NbTiO₄ (#65) (biaxial ε∥ = +3%, (001) plane) was studied in DFT-PBEsol, where its lattice parameter a equals 6.820 Å, its unit-cell parameter b equals 6.962 Å, its lattice parameter c equals 2.884 Å, its density equals 4.966 g/cm3, its ⟨dNN⟩ equals 2.007 Å and its shortest Nb nearest-neighbour distance equals 2.039 Å. An ultrathin sheet of Sb₆SSe₂Te₆ was studied in DFT-PBE, where its lattice parameter a equals 7.286 Å, its ⟨dNN⟩ equals 2.933 Å and its geometric thickness (center to center of the outermost atoms) equals 7.298 Å. AlInO₃ (#167) was studied in DFT-PBE, where its lattice parameter a equals 5.226 Å, its lattice parameter c equals 13.03 Å, its density equals 6.136 g/cm3 and its ⟨dNN⟩ equals 1.963 Å. Within DFT-PBEsol, MoV₄Ta (#216) is found to have a lattice parameter a of 6.994 Å, a density of 9.334 g/cm3 and a ⟨dNN⟩ of 2.615 Å. Within DFT-PBEsol, GaSc₂N₃ (#71) (under uniaxial strain of +1.2% in the [100] direction) is found to have a lattice parameter a of 3.148 Å, a unit-cell parameter b of 4.447 Å, a lattice parameter c of 9.215 Å, a density of 5.191 g/cm3, a ⟨dNN⟩ of 2.183 Å and a shortest Ga nearest-neighbour distance of 2.173 Å. Within rev-vdW-DF2, Al₃B₅N₈ (#25) is found to have a lattice parameter a of 2.704 Å, a unit-cell parameter b of 6.264 Å, a lattice parameter c of 9.694 Å, a density of 2.498 g/cm3 and a ⟨dNN⟩ of 1.525 Å. Within DFT-PBE, Sn₃Sr₂BaO₉ (#123) is found to have a lattice parameter a of 4.126 Å, a lattice parameter c of 12.38 Å, a density of 6.407 g/cm3 and a ⟨dNN⟩ of 2.226 Å. Sn₂HfSiO₈ (#35) (under uniaxial strain of -0.75% in the [010] direction) was studied in DFT-PBEsol, where its lattice parameter a equals 6.551 Å, its unit-cell parameter b equals 6.521 Å, its lattice parameter c equals 6.186 Å, its density equals 7.189 g/cm3, its ⟨dNN⟩ equals 1.907 Å and its shortest Si nearest-neighbour distance equals 1.812 Å. SnGe₉ (#44) (under 4 GPa) was studied in DFT-PBEsol, where its lattice parameter a equals 4.008 Å, its unit-cell parameter b equals 20.04 Å, its lattice parameter c equals 5.663 Å, its density equals 5.638 g/cm3, its ⟨dNN⟩ equals 2.433 Å and its shortest Sn nearest-neighbour distance equals 2.552 Å. Within DFT-PBEsol, GaIn₇N₈ (#156) is found to have a lattice parameter a of 3.494 Å, a lattice parameter c of 22.68 Å, a density of 6.824 g/cm3 and a ⟨dNN⟩ of 2.114 Å. Within DFT-PBE, GaIn₃As₄ (#38) (under 6 GPa) is found to have a lattice parameter a of 4.162 Å, a unit-cell parameter b of 8.344 Å, a lattice parameter c of 11.80 Å, a density of 5.787 g/cm3, a ⟨dNN⟩ of 2.510 Å and a shortest In nearest-neighbour distance of 2.563 Å. An ultrathin sheet of SnTiS₄ was studied in DFT-PBE, where its lattice parameter a equals 3.550 Å, its unit-cell parameter b equals 6.301 Å, its ⟨dNN⟩ equals 2.485 Å and its geometric thickness (center to center of the outermost atoms) equals 2.904 Å. Within DFT-PBEsol, In₅N₂P₂As (#119) is found to have a lattice parameter a of 3.944 Å, a lattice parameter c of 27.58 Å, a density of 5.719 g/cm3, a ⟨dNN⟩ of 2.357 Å, a shortest P nearest-neighbour distance of 2.502 Å and a longest center-to-vertex distance in the P coordination polyhedron of 2.506 Å. Within DFT-PBE, TmNi2As2 (P3221) is found to have a lattice parameter a of 6.623 Å and a lattice parameter c of 6.961 Å. Experimentally, SrWO4 (scheelite, I41/a) at ambient pressure has a density of 6.35 g/cm³ (calculated from X-ray cell). Experimentally, SrWO4 (tetragonal, I41/a) at ambient pressure has a = 5.4 Å. scheelite strontium tungsten oxide (#88) (under 2 GPa) was studied in DFT-PBE, where its lattice parameter a equals 5.441 Å, its lattice parameter c equals 11.98 Å, its density equals 6.283 g/cm3, its ⟨dNN⟩ equals 1.927 Å, its shortest W nearest-neighbour distance equals 1.796 Å and its longest center-to-vertex distance in the W coordination polyhedron equals 1.796 Å. Within DFT-PBE, Ga₃Co₂₀C₆ (#225) is found to have a lattice parameter a of 10.36 Å. ErMn6Al6 (Immm) was studied in DFT-PBE, where its lattice parameter a equals 5.109 Å, its unit-cell parameter b equals 8.494 Å and its lattice parameter c equals 8.658 Å. A sheet of MoW3S8 was studied in DFT-PBEsol, where its lattice parameter a equals 6.292 Å, its ⟨dNN⟩ equals 2.397 Å and its geometric thickness (center to center of the outermost atoms) equals 3.131 Å. Within DFT-PBEsol, Si2GeO6 (C2) (+1.2% biaxial strain in the (001) plane) is found to have a lattice parameter a of 8.760 Å, a unit-cell parameter b of 4.981 Å, a lattice parameter c of 5.497 Å, a density of 3.113 g/cm3, a ⟨dNN⟩ of 1.650 Å and a shortest Ge nearest-neighbour distance of 1.758 Å. Within DFT-PBEsol, Na₆AsPS₄Se₄ (#1) (biaxial ε∥ = -1%, (001) plane) is found to have a lattice parameter a of 7.019 Å, a unit-cell parameter b of 7.049 Å, a lattice parameter c of 7.222 Å, a density of 3.199 g/cm3, a ⟨dNN⟩ of 2.443 Å and a shortest S nearest-neighbour distance of 2.054 Å. In experiments on RuAs2 (Pnnm), a = 5.428, b = 6.183, c = 2.969 Å (diffraction, on the paper's own axes). In experiments on unstrained RuAs2 (loellingite, Pnnm), the density is 8.364 g/cm³ (298 K). marcasite-type RuAs2 (Pnnm) (+2.4% biaxial strain in the (001) plane) was studied in DFT-PBEsol, where its lattice parameter a equals 5.562 Å, its unit-cell parameter b equals 6.319 Å, its lattice parameter c equals 2.932 Å, its density equals 8.087 g/cm3, its ⟨dNN⟩ equals 2.490 Å and its shortest As nearest-neighbour distance equals 2.490 Å. Within DFT-PBE, Au₃NiFe₂ (#227) is found to have a lattice parameter a of 11.28 Å. MoWNb (#42) (biaxial ε∥ = +1.2%, (001) plane) was studied in DFT-PBEsol, where its lattice parameter a equals 3.213 Å, its unit-cell parameter b equals 4.567 Å, its lattice parameter c equals 13.33 Å, its density equals 12.65 g/cm3, its ⟨dNN⟩ equals 2.711 Å and its shortest Nb nearest-neighbour distance equals 2.764 Å. Within DFT-PBE, Mn₆DyTm₅Si₆ (#44) is found to have a lattice parameter a of 4.118 Å, a unit-cell parameter b of 20.64 Å and a lattice parameter c of 7.518 Å.